{"compound": "AlMn2B2 MAB phase", "system": "ε_biax = -2.4% in the (100) plane", "method": "optPBE-vdW", "calculated band gap [eV]": 0.00, "lab value": "unstrained AlMn2B2 (Cmmm): band gap = 0 eV (metallic, no gap)"}
{"compound": "Ta2Co2Al", "space_group": "P4/mbm", "method": "PBEsol+DMFT", "largest lasting moment of a d shell in the paramagnet [μB]": 0.135, "largest instantaneous moment of a d shell [μB]": 1.424, "mass enhancement of the quasiparticles": 1.203}